As measured, unstrained CrNbO4 (alloy, P42/mnm) has a band gap of 2.39 eV (UV-vis diffuse reflectance). We ran r2SCAN on CrNbO₄ in Cmmm, orthorhombic (+2.25% axial strain along [010] at fixed cross-section) (remark: doubtful: the gap is so narrow that the bands may be crossed or inverted) and found that its computed band gap is 0.1 eV.
When TiHf₂NbO₈ in P2, monoclinic ([010] axis strained uniaxially by -0.75%) is calculated with PBEsol, the volume is 13 Å³/atom.
When Ge₇Si in Amm2, orthorhombic (+2.25% [001]/[100] shear strain) is calculated with PBE, the energy relative to the unstrained cell is 1.912 meV/atom and the shear stress is 1.220 GPa.
When HfV₃O₈ in Pmmm, orthorhombic (lattice fixed to that of TiV₃O₈) is calculated with PBEsol, the magnetic moment is 0.2 μB/atom.
We ran PBEsol on BaCaZr₂O₆ in I-42m, tetragonal (lattice fixed to that of BaSrZr₂O₆) (remark: doubtful) and found that its hole mass (harmonic mean over directions) is 1.335 m_e.
We ran SevenNet-l3i5 (machine-learned potential) on TaNb2Mo3Co7 in R3m (remark: without LO-TO splitting) and found that its highest zone-center phonon is 354 cm-1.
We ran r2SCAN on CdZnS₂ in R3m, rhombohedral ([0001] axis strained uniaxially by -0.8%) and found that its hole mass (harmonic mean over directions) is 0.402 m_e, its energy relative to the unstrained cell is 0.518 meV/atom and its uniaxial stress, positive in tension is -0.818 GPa.
When GeSi₃ in Cm, monoclinic (biaxially strained by -3% in the (001) plane) is calculated with AM05 (remark: doubtful: the gap is so narrow that the bands may be crossed or inverted), the computed band gap is 0.1 eV.